KZn4SbO7 (P63mc): calculated and measured properties

Volume. Calculations give 12.48 Å³/atom with r²SCAN and 12.6 Å³/atom with the RPA on the volume (on PBEsol's orbitals). In the lab it is 12.50 Å³/atom (293 K, diffraction).